First-principles data

Compound  Symmetry  Case  Theory  Theoretical energy band gap [eV]  experiment
anatase titanium(IV) oxide  I41/amd, No. 141  -1% [100] uniaxial strain  revM06  5.9  unstrained TiO2 (anatase, I41/amd): band gap 3.29 eV (powder, 300 K, UV-VIS-NIR reflection spectroscopy)
Hf2PdN  Cmcm, No. 63  +3% [100] uniaxial strain  HSE12s  0.0  -